DFT results

According to r2SCAN, the (210) surface of ZrNbSi (Pnma) has a WF of 4.2 eV. At the HSE06 level, monoclinic CuMgInTe3 (#8) shows a lattice thermal conductivity κ_a at room temperature (Boltzmann transport, HSE06 hybrid functional) of 4.98 W/(m K), a lattice thermal conductivity along the b axis at room temperature from the Boltzmann transport equation with HSE06 of 6.98 W/(m K), a lattice thermal conductivity along the c axis at room temperature (BTE, HSE06) of 4.86 W/(m K), a phonon mean-free-path at a normalised accumulated thermal conductivity of 0.5 at room temperature (Peierls–Boltzmann equation, HSE06) of 104.7 nm, an isotopically pure mean κ_L at room temperature (HSE06, BTE) of 5.76 W/(m K) and a relative contribution of four-phonon processes to the scattering of heat-carrying modes at room temperature, from the Boltzmann transport equation with HSE06 of 17.5 %. According to r2SCAN, hexagonal TiVSnC (#186) (remark: the magnetic order is undecided) has a net spin moment of 0.0 μB/atom. According to Boltzmann equation in the hybrid HSE06, Li4SrCa2Si2N6 (C2/m) has a relative weight of the Wigner coherence term in κ_lat at room temperature (BTE with the HSE06 hybrid functional) of 11.38 %, a ratio of κ_L along the most conductive direction to that along the least conductive at room temperature (Boltzmann transport, HSE06) of 1.28, a κ_L along the lowest-κ direction at room temperature (HSE06, BTE) of 3.44 W/(m K), a mean relative phonon linewidth at room temperature (BTE, HSE06) of 2.15 % and a Tr(κ_ph)/3 at room temperature at the HSE06 level of 3.81 W/(m K). According to r2SCAN, tetragonal CeIrPt2B (#99) has a ΔE_f of -0.9 eV per atom. According to r2SCAN, rhombohedral Ag6ScF12 (#148) has a ΔE_f of -1.9 eV per atom. At the HSE06 level, cubic Ba3Ta4O12 (#229) shows a calculated bandgap energy of 0.0 eV. According to r2SCAN, orthorhombic Zr3AlN (#63) has an electrical resistivity of a square nanowire 8 nm wide at room temperature (r2SCAN, with any SOC correction) of 21.6 micro-ohm cm, an electron Drude lifetime τ_D at room temperature from r2SCAN, with spin–orbit correction if any of 11.1 fs, a phonon-limited resistivity at 77 K from the Ziman formula (r2SCAN, including any spin-orbit correction) of 3.80 micro-ohm cm, an unscreened free-carrier plasma energy (r2SCAN meta-GGA, any SOC correction included) of 3.73 eV, a relative increase in electron-phonon resistivity with temperature at room temperature in r²SCAN (spin-orbit correction included, if any) of 0.389 % per K and a ρ_max/ρ_min over directions (r2SCAN, SOC-corrected where applicable) of 7.54. At the r2SCAN+rVV10 level, the (151) surface of Fe5Sn (Cmmm) shows a WF of 4.5 eV. According to r2SCAN, rhombohedral Zr3NbC4 (#166) has a TDDFT absorption depth at 30.4 nm of 7.1 nm, a TDDFT absorption depth at 58.4 nm of 9.9 nm, a R(30.4 nm) from TDDFT of 5.02 % and a R(58.4 nm) from TDDFT of 23.5 %. When ZnSb2O6 (P42/mnm) is measured, the optical gap is 3.38 eV (the weak onset of a forbidden direct transition, at an unstated temperature, from a Tauc plot, on a single crystal). According to an optimally tuned hybrid with spin-orbit coupling, trirutile zinc antimonate has a calculated bandgap energy of 3.6 eV. According to HSE06, intrinsic part, bands filled at 300 K, hexagonal BaAu5 (#191) has a spin-Hall conductivity (SHC) at the HSE06 level of 113 ħ/e S/cm and a HSE06 spin Hall conductivity with spin polarization parallel to the spin current of 19 ħ/e S/cm.